Relaxed structures from a DFT study of Pd on Cd's site in CdS (F-43m)

They can include metastable forms and reference structures, such as a clean host or a free molecule. Learned potentials proposed many of the starting structures, and made any amorphous part.

A periodic cell (Cd63PdS64, charge -1, atomic moments summing to 0.8 μB), relaxed in r2SCAN:
128
Lattice="-11.755 0 11.755 0 11.755 11.755 -11.755 11.755 0" pbc="T T T"
Cd -5.886 5.887 0.002
Pd -11.748 11.748 0.003
Cd -8.809 5.864 2.944
Cd -2.937 5.87 2.933
Cd -5.898 8.828 2.934
S -4.408 4.399 4.407
S -7.343 7.335 4.413
S -10.274 10.286 4.397
S -13.212 13.22 4.38
Cd -11.75 11.757 5.848
Cd -11.751 5.888 5.869
Cd -5.879 5.865 5.877
Cd -0.007 5.888 5.886
Cd -8.818 8.826 5.863
Cd -2.939 8.827 5.891
Cd -14.687 14.667 5.852
S -7.348 4.399 7.348
S -10.274 7.348 7.344
S -4.414 7.334 7.342
S -13.218 10.289 7.344
S -7.343 10.277 7.346
S -16.167 13.221 7.347
S -10.284 13.221 7.341
S -13.236 16.145 7.335
Cd -8.82 5.87 8.821
Cd -2.949 5.863 8.809
Cd -11.754 8.813 8.811
Cd -5.859 8.828 8.82
Cd -14.699 11.752 8.813
Cd -8.809 11.758 8.809
Cd -17.665 14.665 8.828
Cd -11.755 14.695 8.808
Cd -11.764 20.595 8.852
S -10.284 4.409 10.283
S -13.224 7.347 10.287
S -7.342 7.349 10.275
S -16.169 10.289 10.293
S -10.282 10.284 10.283
S -4.389 10.289 10.274
S -19.14 13.218 10.3
S -13.226 13.222 10.285
S -7.339 13.221 10.284
S -16.179 16.144 10.276
S -10.285 16.154 10.284
S -13.236 19.071 10.275
Cd -5.845 11.757 11.748
Cd -11.756 5.859 11.755
Cd -5.869 5.888 11.752
Cd -14.701 8.814 11.756
Cd -8.811 8.814 11.753
Cd -17.667 11.757 11.761
Cd -11.756 11.755 11.755
Cd -20.616 14.685 11.803
Cd -14.703 14.695 11.756
Cd -8.809 14.695 11.753
Cd -11.756 17.642 11.754
Cd -14.647 20.603 11.752
Cd -8.864 20.601 11.755
S -13.101 22.045 13.113
S -13.228 4.41 13.227
S -16.17 7.349 13.235
S -10.287 7.348 13.223
S -19.122 10.288 13.236
S -13.228 10.284 13.228
S -7.342 10.29 13.217
S -22.082 13.211 13.199
S -16.172 13.221 13.226
S -10.284 13.222 13.225
S -4.372 13.219 13.21
S -7.333 16.144 13.234
S -19.091 16.182 13.22
S -13.226 16.154 13.225
S -16.152 19.113 13.211
S -10.276 19.071 13.234
Cd -14.592 23.471 14.595
Cd -11.758 8.814 14.699
Cd -5.857 8.829 14.688
Cd -20.614 11.815 14.657
Cd -14.702 11.758 14.7
Cd -8.813 11.752 14.696
Cd -23.469 14.692 14.662
Cd -17.644 14.702 14.697
Cd -11.757 14.695 14.701
Cd -5.848 14.665 14.681
Cd -20.566 17.64 14.699
Cd -14.69 17.65 14.689
Cd -11.749 20.596 14.656
S -16.132 22.07 16.133
S -13.237 7.348 16.166
S -16.168 10.277 16.163
S -10.293 10.289 16.166
S -19.095 13.223 16.172
S -13.227 13.222 16.169
S -7.344 13.221 16.163
S -10.275 16.146 16.175
S -22.044 16.185 16.178
S -16.16 16.172 16.16
S -19.098 19.125 16.166
S -13.213 19.11 16.155
Cd -17.632 11.762 17.633
Cd -20.568 14.703 17.624
Cd -14.698 14.703 17.641
Cd -17.633 17.644 17.632
Cd -14.689 20.584 17.613
Cd -17.633 23.497 17.632
Cd -8.822 8.829 17.651
Cd -11.762 11.757 17.662
Cd -8.826 14.667 17.658
S -13.238 10.287 19.114
S -16.169 13.223 19.096
S -10.3 13.22 19.131
S -19.104 16.172 19.106
S -13.221 16.183 19.089
S -22.052 19.109 19.109
S -16.167 19.125 19.099
S -19.132 22.07 19.131
Cd -14.65 11.818 20.61
Cd -17.622 14.703 20.567
Cd -11.801 14.688 20.606
Cd -20.576 17.65 20.575
Cd -14.7 17.639 20.565
Cd -17.654 20.584 20.576
Cd -20.675 23.47 20.667
S -16.172 16.18 22.046
S -13.178 13.205 22.075
S -19.112 19.111 22.054
S -22.164 22.041 22.149
Cd -14.649 14.683 23.459

A periodic cell (Cd63PdS64, charge +1, atomic moments summing to 2.3 μB), relaxed in r2SCAN:
128
Lattice="-11.755 0 11.755 0 11.755 11.755 -11.755 11.755 0" pbc="T T T"
Cd -2.929 2.928 0.019
Cd -8.823 8.83 0.018
Cd -2.934 0.031 2.934
Cd -5.888 2.947 2.939
Cd -0.018 2.928 2.929
Cd -8.817 5.879 2.939
Cd -2.941 5.88 2.94
Cd -11.739 8.83 2.933
Cd -5.871 8.81 2.942
Cd -8.822 11.736 2.933
S -4.404 4.399 4.405
S -7.348 7.343 4.408
S -10.292 10.291 4.411
S -13.215 13.216 4.413
Cd -5.878 0 5.877
Cd -2.939 2.946 5.887
Cd -5.878 5.873 5.877
Cd -14.691 8.824 5.886
Cd -8.813 8.81 5.884
Cd -2.943 8.811 5.87
Cd -11.752 11.755 5.905
Cd -8.818 14.694 5.888
S -10.292 7.341 7.348
S -4.407 7.344 7.348
S -7.346 10.288 7.346
S -16.162 13.216 7.348
S -13.215 16.166 7.349
S -7.351 4.399 7.351
S -13.224 10.281 7.354
S -10.283 13.225 7.354
Cd -8.822 0.031 8.82
Cd -11.737 2.927 8.826
Cd -5.868 2.946 8.815
Cd -14.692 5.888 8.818
Cd -8.816 5.88 8.814
Cd -2.94 5.878 8.815
Cd -17.625 8.824 8.82
Cd -11.754 8.818 8.823
Cd -5.885 8.811 8.812
Cd -0.018 8.831 8.822
Cd -2.933 11.735 8.822
Cd -14.688 11.758 8.823
Cd -8.821 11.752 8.822
Cd -11.756 14.693 8.823
Cd -5.887 14.694 8.818
Cd -8.821 17.631 8.82
S -10.293 4.401 10.292
S -13.224 7.343 10.286
S -7.348 7.341 10.292
S -16.157 10.281 10.287
S -10.287 10.283 10.288
S -4.412 10.291 10.292
S -19.098 13.216 10.293
S -13.222 13.222 10.288
S -7.352 13.226 10.284
S -16.161 16.166 10.295
S -10.286 16.163 10.286
S -13.217 19.108 10.292
Cd -8.826 2.928 11.736
Cd -2.933 8.83 11.736
Cd -11.755 5.892 11.755
Cd -14.687 8.818 11.756
Cd -8.823 8.818 11.753
Cd -17.607 11.755 11.757
Cd -11.755 11.756 11.755
Cd -5.904 11.755 11.753
Cd -14.688 14.693 11.754
Cd -8.823 14.693 11.756
Cd -17.634 17.634 11.762
Cd -11.756 17.62 11.755
Pd -11.754 23.497 11.756
S -22.129 13.13 13.135
S -13.146 22.126 13.145
S -13.217 4.401 13.219
S -16.162 7.341 13.218
S -10.286 7.343 13.224
S -19.099 10.29 13.219
S -13.222 10.283 13.222
S -7.353 10.281 13.224
S -16.157 13.225 13.226
S -10.288 13.222 13.222
S -4.412 13.217 13.217
S -19.127 16.137 13.224
S -13.224 16.163 13.224
S -7.35 16.166 13.216
S -16.143 19.124 13.223
S -10.294 19.108 13.218
Cd -8.818 5.888 14.691
Cd -11.757 8.818 14.686
Cd -5.886 8.824 14.69
Cd -14.69 11.752 14.688
Cd -8.822 11.758 14.687
Cd -17.623 14.694 14.691
Cd -11.755 14.693 14.686
Cd -14.69 17.631 14.689
S -19.124 13.226 16.141
S -22.04 16.137 16.139
S -13.225 19.123 16.144
S -16.142 22.042 16.143
S -13.218 7.341 16.162
S -16.164 10.288 16.164
S -10.286 10.281 16.156
S -13.227 13.226 16.156
S -7.348 13.216 16.163
S -16.164 16.168 16.163
S -10.295 16.166 16.161
S -19.1 19.102 16.164
Cd -8.82 8.823 17.623
Cd -17.632 11.763 17.633
Cd -11.758 11.755 17.604
Cd -14.693 14.695 17.622
Cd -8.817 14.702 17.622
Cd -23.503 17.634 17.631
Cd -17.633 17.637 17.632
Cd -11.764 17.633 17.634
S -13.218 10.291 19.098
S -16.139 13.226 19.126
S -10.294 13.216 19.097
S -13.226 16.136 19.128
S -19.102 16.168 19.102
S -22.041 19.124 19.122
S -16.165 19.102 19.101
S -19.123 22.042 19.123
S -16.137 16.136 22.041
S -19.122 19.123 22.042
S -13.134 13.128 22.132
S -22.12 22.126 22.121
Cd -17.631 17.633 23.502

A periodic cell (Cd26PdS27, charge +2), relaxed in r2SCAN:
54
Lattice="-8.8163 0 8.8163 0 8.8163 8.8163 -8.8163 8.8163 0" pbc="T T T"
Cd -2.919 5.786 2.899
Cd -8.805 5.953 2.921
Cd -2.968 0.076 2.953
Cd -5.804 8.721 3.025
Cd -8.818 11.698 2.959
S -4.419 4.369 4.397
S -10.279 10.262 4.445
S -7.341 7.313 4.462
Cd -5.873 0.075 5.841
Cd -3.017 8.74 5.79
Cd -2.933 2.971 5.891
Cd -5.908 5.786 5.905
Cd -8.813 8.794 5.921
Cd -5.899 11.764 5.886
S -4.457 7.322 7.326
S -7.36 10.295 7.347
S -7.384 4.297 7.37
S -10.285 7.307 7.355
S -13.201 10.261 7.354
S -10.277 13.268 7.355
Pd -8.816 0.148 8.818
Cd -8.827 5.837 8.808
Cd -14.728 5.955 8.821
Cd -2.926 5.953 8.79
Cd -11.726 8.795 8.822
Cd -5.927 8.798 8.794
Cd -14.686 11.693 8.822
Cd -2.964 11.695 8.786
Cd -8.828 11.767 8.807
S -10.264 4.295 10.25
S -10.157 16.389 10.158
S -13.188 7.314 10.292
S -7.367 7.31 10.261
S -16.167 10.026 10.291
S -10.291 10.294 10.269
S -4.45 10.266 10.261
S -13.219 13.236 10.26
S -7.378 13.271 10.258
Cd -5.898 5.876 11.733
Cd -8.838 8.798 11.695
Cd -11.751 11.764 11.73
Cd -5.912 11.787 11.715
S -10.308 7.321 13.163
S -13.232 10.311 13.217
S -7.373 10.268 13.174
S -16.183 13.235 13.232
S -10.286 13.24 13.199
S -13.236 16.162 13.214
Cd -8.85 5.949 14.693
Cd -8.841 11.704 14.657
Cd -11.759 14.694 14.695
S -10.287 10.047 16.151
S -13.25 13.238 16.17
S -16.305 16.39 16.281

A periodic cell (Cd63PdS64, charge -1, atomic moments summing to 0.8 μB), relaxed in r2SCAN:
128
Lattice="-11.755 0 11.755 0 11.755 11.755 -11.755 11.755 0" pbc="T T T"
Cd -14.556 11.718 2.835
Cd -2.956 5.878 2.926
Cd -11.738 8.841 2.906
Cd -5.925 8.835 2.918
Cd -8.882 11.793 2.916
Cd -0.018 2.982 2.964
S -4.41 4.4 4.408
S -7.351 7.338 4.411
S -10.275 10.276 4.421
S -13.226 13.223 4.413
Cd -11.744 5.882 5.871
Cd -5.884 5.867 5.88
Cd -0.017 5.876 5.872
Cd -14.682 8.826 5.854
Cd -8.806 8.822 5.884
Cd -2.958 8.825 5.872
Cd -11.747 11.759 5.863
Cd -14.707 14.671 5.873
S -4.413 7.338 7.345
S -13.221 10.29 7.346
S -10.274 13.224 7.343
S -13.238 16.151 7.341
S -7.355 4.397 7.351
S -10.274 7.344 7.352
S -7.325 10.278 7.357
S -16.185 13.219 7.358
Cd -8.816 5.869 8.834
Cd -2.96 5.859 8.82
Cd -11.754 8.814 8.814
Cd -5.834 8.837 8.841
Cd -0.034 8.776 8.77
Cd -14.705 11.75 8.816
Cd -8.799 11.759 8.815
Cd -17.692 14.653 8.843
Cd -11.753 14.694 8.809
S -10.294 4.405 10.282
S -13.228 7.348 10.287
S -7.33 7.352 10.281
S -16.185 10.29 10.292
S -10.277 10.285 10.282
S -4.348 10.293 10.286
S -19.18 13.203 10.303
S -13.227 13.221 10.282
S -7.319 13.218 10.287
S -16.191 16.137 10.28
S -10.275 16.157 10.281
S -13.238 19.071 10.274
Cd -5.819 11.757 11.749
Cd -8.799 14.69 11.75
Cd -11.751 17.638 11.748
Cd -8.877 20.58 11.725
Cd -8.902 2.909 11.807
Cd -11.758 5.865 11.757
Cd -14.709 8.816 11.752
Cd -8.802 8.819 11.756
Pd -23.22 11.697 11.793
Cd -17.688 11.751 11.757
Cd -11.754 11.753 11.754
Cd -14.708 14.688 11.756
Cd -17.613 17.649 11.764
Cd -14.572 20.65 11.778
S -13.013 22.113 13.121
S -13.244 4.418 13.222
S -10.282 7.348 13.221
S -16.186 7.357 13.228
S -19.161 10.286 13.219
S -13.231 10.282 13.224
S -7.322 10.295 13.212
S -16.187 13.213 13.216
S -10.279 13.222 13.222
S -4.343 13.215 13.209
S -7.322 16.14 13.232
S -19.105 16.161 13.206
S -13.225 16.155 13.217
S -16.112 19.137 13.193
S -10.273 19.07 13.232
S -22.129 13.246 13.282
Cd -11.758 8.812 14.696
Cd -14.709 11.756 14.692
Cd -8.804 11.75 14.691
Cd -17.645 14.699 14.695
Cd -11.756 14.692 14.696
Cd -5.83 14.655 14.672
Cd -20.555 17.639 14.691
Cd -8.805 17.611 14.693
Cd -14.682 17.652 14.684
Cd -17.588 20.589 14.677
S -16.187 10.277 16.149
S -19.073 19.121 16.146
S -16.105 22.074 16.118
S -13.243 7.345 16.159
S -10.284 10.285 16.161
S -19.1 13.213 16.161
S -13.229 13.217 16.161
S -7.33 13.219 16.157
S -10.274 16.145 16.17
S -22.026 16.189 16.178
S -16.153 16.168 16.15
S -13.2 19.111 16.151
Cd -17.624 11.765 17.64
Cd -11.759 11.751 17.647
Cd -20.559 14.698 17.622
Cd -14.693 14.699 17.639
Cd -8.818 14.663 17.647
Cd -17.622 17.639 17.625
Cd -20.558 20.574 17.63
Cd -17.616 23.489 17.616
S -13.247 10.282 19.089
S -16.139 13.211 19.11
S -10.298 13.22 19.112
S -19.084 16.162 19.099
S -13.213 16.171 19.093
S -22.03 19.08 19.073
S -16.154 19.116 19.093
S -19.114 22.06 19.112
Cd -14.6 11.824 20.63
Cd -17.603 14.696 20.567
Cd -11.802 14.664 20.606
Cd -20.562 17.638 20.566
Cd -14.694 17.628 20.563
Cd -17.646 20.57 20.565
Cd -20.674 23.453 20.624
S -16.138 16.152 22.05
S -19.098 19.097 22.048
S -22.146 21.959 22.029
S -13.088 13.148 22.114
Cd -14.597 14.635 23.439
Cd -17.623 17.62 23.502

A periodic cell (Cd26PdS27, atomic moments summing to 1.6 μB), relaxed in r2SCAN:
54
Lattice="-8.8163 0 8.8163 0 8.8163 8.8163 -8.8163 8.8163 0" pbc="T T T"
Cd -5.897 3.009 2.909
Cd -5.912 8.813 2.908
Cd -8.819 11.698 2.898
Cd -2.989 0.042 2.993
Cd -8.857 5.91 2.954
S -4.405 4.428 4.407
S -7.356 7.351 4.419
S -10.293 10.304 4.437
Cd -5.827 0.056 5.821
Cd -2.912 3.008 5.898
Cd -5.884 5.884 5.886
Cd -8.823 8.826 5.889
Cd -5.873 11.746 5.874
S -7.349 4.393 7.35
S -10.286 7.334 7.346
S -13.193 10.309 7.336
S -4.41 7.351 7.359
S -7.354 10.294 7.357
S -10.264 13.295 7.369
Cd -8.815 5.875 8.814
Cd -11.744 8.828 8.807
Cd -5.886 8.827 8.823
Cd -14.739 11.697 8.812
Cd -2.888 11.692 8.813
Cd -8.816 11.787 8.815
Pd -8.824 17.445 8.822
Cd -11.754 14.739 8.866
S -16.286 10.154 10.167
S -10.278 4.391 10.279
S -7.344 7.335 10.287
S -13.218 7.353 10.273
S -10.277 10.297 10.277
S -4.43 10.305 10.294
S -13.243 13.185 10.269
S -7.366 13.295 10.264
S -10.316 16.245 10.344
Cd -11.745 5.884 11.741
Cd -8.809 8.829 11.741
Cd -14.704 14.667 11.747
Cd -11.762 11.745 11.76
S -10.273 7.353 13.213
S -13.225 10.255 13.226
S -7.334 10.31 13.188
S -16.178 13.187 13.21
S -10.277 13.184 13.244
S -13.228 16.118 13.228
Cd -8.778 5.92 14.688
Cd -11.72 8.813 14.723
Cd -8.81 11.703 14.726
Cd -11.751 14.667 14.705
S -16.142 16.279 16.118
S -13.21 13.187 16.185
S -10.146 10.155 16.267
Cd -14.703 14.747 17.584

A periodic cell (Cd26PdS27, charge +3, net moment 1 μB), relaxed in HSE06 with forces of up to 0.13 eV/Å left:
54
Lattice="-8.8163 0 8.8163 0 8.8163 8.8163 -8.8163 8.8163 0" pbc="T T T"
Cd -3.27 3.231 0.302
Cd -2.981 5.896 2.917
Cd -5.893 8.639 2.925
Cd -3.008 0.076 3.005
Cd -0.16 3.132 3.118
S -4.447 4.409 4.371
S -7.414 7.323 4.392
S -10.308 10.302 4.414
Cd -8.511 3.23 5.546
Cd -3.33 8.518 5.49
Cd -5.81 0.075 5.804
Cd -5.9 5.893 5.841
Cd -0.057 5.871 5.827
Cd -2.964 2.986 5.853
Cd -11.76 5.897 5.87
Cd -8.849 8.828 5.869
Cd -5.947 11.726 5.872
S -7.374 4.445 7.348
S -10.321 7.358 7.311
S -4.457 7.356 7.338
S -13.221 10.302 7.323
S -7.4 10.29 7.321
S -10.308 13.255 7.325
Cd -5.699 3.13 8.658
Cd -2.987 5.87 8.764
Cd -8.852 5.971 8.782
Cd -11.765 8.828 8.782
Cd -5.971 8.837 8.77
Cd -8.852 11.773 8.778
Cd -5.876 14.642 8.786
Pd -8.814 16.563 8.817
S -8.681 1.053 8.958
S -13.244 7.324 10.217
S -10.311 10.29 10.23
S -10.288 4.447 10.261
S -7.369 7.353 10.264
S -4.457 10.243 10.267
S -16.142 10.458 10.309
S -7.377 13.219 10.253
S -13.22 13.261 10.304
S -10.406 16.104 10.376
Cd -5.902 5.931 11.73
Cd -8.864 8.836 11.661
Cd -11.759 11.724 11.686
Cd -5.912 11.755 11.719
Cd -8.841 14.64 11.758
S -13.347 10.299 13.102
S -10.299 7.358 13.176
S -7.365 10.242 13.172
S -10.349 13.182 13.21
S -16.147 13.263 13.229
S -13.229 16.151 13.216
S -16.075 16.104 16.038
S -13.237 13.183 16.097

A periodic cell (Cd26PdS27, charge +2), relaxed in HSE06:
54
Lattice="-8.8163 0 8.8163 0 8.8163 8.8163 -8.8163 8.8163 0" pbc="T T T"
Cd -3.167 3.181 0.301
Cd -6.006 8.678 2.814
Cd -2.958 0.095 2.987
Cd -0.056 3.03 3.028
S -4.446 4.444 4.37
S -7.42 7.327 4.389
S -10.304 10.341 4.427
Cd -3.356 8.523 5.462
Cd -8.514 3.177 5.653
Cd -5.823 0.094 5.851
Cd -2.954 3.033 5.859
Cd -11.762 5.901 5.869
Cd -5.909 5.91 5.853
Cd -8.857 8.839 5.858
Cd -5.936 11.735 5.853
S -10.311 7.362 7.321
S -4.453 7.373 7.341
S -13.203 10.341 7.325
S -7.395 10.298 7.319
S -10.295 13.295 7.336
S -7.342 4.462 7.378
S -8.835 0.994 8.823
Cd -5.789 3.025 8.758
Cd -2.993 5.888 8.802
Cd -8.835 5.977 8.799
Cd -11.774 8.839 8.775
Cd -5.959 8.857 8.781
Cd -8.856 11.782 8.774
Pd -8.808 16.402 8.826
S -13.246 7.33 10.213
S -10.312 10.299 10.235
S -16.236 10.419 10.213
S -7.39 13.251 10.241
S -10.256 4.463 10.291
S -7.351 7.369 10.281
S -4.459 10.268 10.284
S -13.24 13.25 10.305
S -10.421 16.088 10.406
Cd -11.783 5.912 11.723
Cd -8.852 8.857 11.673
Cd -11.778 11.732 11.696
Cd -5.918 11.795 11.714
Cd -5.869 5.943 11.762
Cd -8.884 14.634 11.785
S -13.393 10.274 13.056
S -10.293 7.375 13.179
S -7.348 10.267 13.172
S -16.144 13.255 13.21
S -13.21 16.189 13.233
S -10.342 13.132 13.261
Cd -8.831 5.893 14.641
S -16.043 16.096 16.027
S -13.19 13.137 16.106
Cd -14.666 14.639 17.563

A periodic cell (Cd26PdS27, charge +1, net moment 3 μB), relaxed in HSE06:
54
Lattice="-8.8163 0 8.8163 0 8.8163 8.8163 -8.8163 8.8163 0" pbc="T T T"
Cd -2.942 2.942 0.03
Cd -5.869 5.883 0.027
Cd -2.947 0.052 2.948
Cd -0.029 2.942 2.944
Cd -5.882 2.953 2.936
Cd -8.791 5.883 2.948
Cd -2.944 5.869 2.943
Cd -5.87 8.792 2.947
S -4.407 4.396 4.41
S -7.347 7.347 4.417
S -10.277 10.278 4.422
Cd -5.869 0.052 5.868
Cd -8.788 2.941 5.873
Cd -2.935 2.951 5.881
Cd -11.751 5.891 5.882
Cd -5.873 5.869 5.872
Cd -0.028 5.884 5.868
Cd -8.811 8.818 5.899
Cd -2.945 8.791 5.871
Cd -5.882 11.761 5.882
S -7.349 4.403 7.349
S -10.283 7.339 7.35
S -4.416 7.347 7.348
S -7.345 10.29 7.349
S -13.211 10.279 7.354
S -10.279 13.228 7.353
Cd -5.873 2.943 8.786
Cd -8.816 5.884 8.816
Cd -2.947 5.883 8.787
Cd -11.736 8.818 8.819
Cd -5.895 8.819 8.813
Cd -8.816 11.754 8.816
Pd -8.813 17.612 8.819
S -16.249 10.197 10.198
S -10.217 16.242 10.216
S -10.281 4.404 10.285
S -13.215 7.347 10.286
S -7.348 7.34 10.284
S -10.286 10.29 10.285
S -4.419 10.28 10.281
S -13.228 13.222 10.28
S -7.353 13.229 10.28
Cd -5.883 5.892 11.75
Cd -8.821 8.819 11.734
Cd -11.751 11.761 11.749
S -10.284 7.347 13.216
S -13.222 10.287 13.226
S -7.353 10.279 13.212
S -16.167 13.222 13.221
S -10.281 13.221 13.23
S -13.224 16.172 13.225
S -13.218 13.221 16.17
S -16.232 16.242 16.234
S -10.195 10.192 16.257

A periodic cell (Cd26PdS27, net moment 2 μB), relaxed in HSE06:
54
Lattice="-8.8163 0 8.8163 0 8.8163 8.8163 -8.8163 8.8163 0" pbc="T T T"
Cd -2.91 0.018 2.911
Cd -2.916 5.821 2.918
Cd -8.814 5.937 2.904
Cd -5.828 8.774 2.992
S -4.405 4.385 4.411
S -7.334 7.316 4.442
S -10.274 10.276 4.421
Cd -2.986 8.787 5.827
Cd -5.907 0.019 5.904
Cd -5.894 5.82 5.905
Cd -11.76 5.891 5.874
Cd -8.807 8.812 5.89
Cd -11.746 11.762 5.889
S -4.428 7.323 7.339
S -7.345 10.291 7.349
S -7.365 4.337 7.366
S -10.278 7.331 7.356
S -13.215 10.275 7.359
S -10.279 13.235 7.353
Pd -8.816 0.165 8.817
Cd -14.731 5.939 8.818
Cd -8.816 5.855 8.817
Cd -2.898 5.941 8.818
Cd -11.746 8.812 8.826
Cd -5.885 8.814 8.808
Cd -8.815 11.768 8.818
Cd -14.704 11.711 8.858
S -10.172 16.289 10.184
S -10.266 4.338 10.268
S -13.195 7.318 10.298
S -7.353 7.334 10.278
S -16.135 10.155 10.319
S -10.285 10.292 10.286
S -4.413 10.277 10.275
S -13.214 13.249 10.266
S -7.348 13.234 10.284
Cd -8.824 8.815 11.744
Cd -11.752 11.786 11.744
Cd -5.882 11.763 11.745
Cd -5.876 5.89 11.756
Cd -17.592 11.715 11.751
S -10.294 7.322 13.198
S -13.226 10.32 13.222
S -7.354 10.279 13.214
S -16.18 13.251 13.237
S -10.275 13.251 13.208
S -13.225 16.19 13.224
Cd -8.817 5.942 14.732
Cd -8.862 11.721 14.691
Cd -14.703 11.785 14.699
S -10.315 10.174 16.129
S -13.24 13.251 16.177
S -16.267 16.29 16.274
Cd -11.752 11.719 17.585

A periodic cell (Cd26PdS27, charge -1, net moment 1 μB), relaxed in HSE06:
54
Lattice="-8.8163 0 8.8163 0 8.8163 8.8163 -8.8163 8.8163 0" pbc="T T T"
Pd -8.809 8.805 0.004
Cd -2.947 5.885 2.939
S -4.408 4.386 4.409
S -7.335 7.341 4.403
S -10.277 10.272 4.389
Cd -5.871 5.885 5.876
Cd -8.811 8.818 5.863
Cd -11.772 11.713 5.869
Cd -8.823 14.71 5.908
S -7.341 4.411 7.344
S -4.393 7.343 7.338
S -10.285 7.35 7.35
S -7.337 10.279 7.341
S -10.299 13.18 7.335
S -13.253 10.27 7.359
Cd -8.816 5.873 8.817
Cd -11.774 8.817 8.822
Cd -5.859 8.818 8.81
Cd -8.816 11.754 8.816
Cd -11.714 14.716 8.816
Cd -5.918 14.714 8.813
Cd -14.723 11.756 8.863
S -10.188 16.155 10.201
S -10.29 4.411 10.291
S -13.239 7.343 10.295
S -7.346 7.351 10.285
S -16.181 10.292 10.282
S -10.294 10.28 10.293
S -4.379 10.27 10.276
S -13.215 13.248 10.285
S -7.333 13.18 10.299
Cd -14.727 8.873 11.728
Cd -17.594 11.761 11.737
Cd -8.812 14.711 11.722
Cd -11.674 17.589 11.678
Cd -8.823 8.818 11.769
Cd -5.864 11.713 11.763
Cd -11.765 11.777 11.762
Cd -14.679 14.719 11.768
S -10.296 7.341 13.231
S -13.222 10.291 13.227
S -7.355 10.272 13.246
S -16.159 13.248 13.234
S -10.287 13.246 13.217
S -13.223 16.208 13.224
Cd -11.719 8.875 14.725
Cd -14.684 11.777 14.686
Cd -8.859 11.758 14.715
Cd -11.77 14.718 14.68
Cd -14.775 17.587 14.769
S -10.26 10.285 16.177
S -13.229 13.245 16.165
S -16.257 16.151 16.246
Cd -11.724 11.753 17.585

A periodic cell (Cd26PdS27, charge +4), relaxed in HSE06 with forces of up to 0.16 eV/Å left:
54
Lattice="-8.8163 0 8.8163 0 8.8163 8.8163 -8.8163 8.8163 0" pbc="T T T"
Cd -3.29 3.225 0.309
Cd -2.998 5.899 2.911
Cd -3.027 0.037 3.005
Cd -5.851 8.627 2.969
Cd -0.237 3.195 3.187
S -4.443 4.401 4.375
S -7.42 7.331 4.383
S -10.315 10.26 4.395
Cd -8.504 3.222 5.524
Cd -3.326 8.527 5.495
Cd -5.813 0.033 5.787
Cd -2.984 2.931 5.834
Cd -0.132 5.84 5.806
Cd -5.907 5.895 5.824
Cd -11.732 5.863 5.896
Cd -8.846 8.825 5.883
Cd -5.951 11.714 5.881
S -7.384 4.443 7.335
S -10.32 7.354 7.312
S -4.469 7.359 7.326
S -13.242 10.258 7.317
S -7.401 10.285 7.323
S -10.326 13.201 7.307
Cd -5.628 3.194 8.583
Cd -3.006 5.84 8.69
Cd -8.851 5.974 8.783
Cd -11.751 8.823 8.784
Cd -5.978 8.833 8.769
Cd -8.849 11.761 8.782
Cd -5.869 14.606 8.834
Pd -8.846 16.85 8.783
S -8.605 1.272 9.03
S -13.255 7.333 10.212
S -10.309 10.284 10.228
S -10.301 4.448 10.253
S -7.37 7.35 10.261
S -4.443 10.21 10.27
S -7.362 13.175 10.269
S -13.194 13.273 10.298
S -10.33 16.071 10.277
S -16.076 10.578 10.379
Cd -5.928 5.909 11.704
Cd -8.864 8.832 11.653
Cd -11.75 11.711 11.682
Cd -5.887 11.727 11.743
Cd -8.795 14.607 11.762
S -13.338 10.315 13.111
S -10.31 7.363 13.164
S -7.36 10.208 13.185
S -10.34 13.185 13.191
S -13.229 16.091 13.217
S -16.153 13.274 13.253
S -13.255 13.186 16.105
S -16.172 16.065 16.114

A periodic cell (Cd26PdS27, charge -2), relaxed in HSE06 with forces of up to 0.15 eV/Å left:
54
Lattice="-8.8163 0 8.8163 0 8.8163 8.8163 -8.8163 8.8163 0" pbc="T T T"
Pd -0.568 0.529 0.571
Cd -2.797 0.026 2.799
S -4.398 4.396 4.4
S -7.327 7.324 4.394
S -10.279 10.283 4.431
Cd -5.874 5.87 5.875
Cd -8.8 8.808 5.853
Cd -11.747 11.748 5.882
S -7.333 4.383 7.336
S -10.277 7.327 7.327
S -4.391 7.326 7.33
S -13.221 10.261 7.32
S -7.324 10.277 7.326
S -10.262 13.214 7.317
Cd -11.644 2.834 8.813
Cd -8.803 5.866 8.803
Cd -11.763 8.807 8.799
Cd -5.854 8.809 8.8
Cd -14.72 11.698 8.837
Cd -8.799 11.767 8.798
Cd -11.711 14.708 8.822
S -10.279 4.422 10.28
S -13.216 7.316 10.266
S -7.325 7.328 10.279
S -16.141 10.241 10.253
S -10.267 10.267 10.269
S -4.428 10.281 10.281
S -13.214 13.201 10.258
S -7.313 13.212 10.263
S -10.254 16.099 10.258
Cd -8.816 2.832 11.641
Cd -11.741 5.885 11.741
Cd -14.708 8.84 11.704
Cd -5.88 11.747 11.747
Cd -8.818 14.705 11.71
Cd -8.799 8.808 11.762
Cd -11.752 11.761 11.752
Cd -14.654 14.672 11.772
S -10.265 7.317 13.217
S -13.204 10.256 13.208
S -7.318 10.262 13.223
S -16.174 13.18 13.175
S -10.255 13.2 13.214
S -13.166 16.185 13.167
Cd -11.7 8.843 14.71
Cd -8.841 11.699 14.72
Cd -14.658 11.782 14.656
Cd -17.536 14.725 14.712
Cd -11.771 14.672 14.653
Cd -14.71 17.535 14.707
S -10.248 10.24 16.148
S -13.173 13.179 16.174
S -16.169 16.176 16.169
Cd -14.712 14.724 17.533
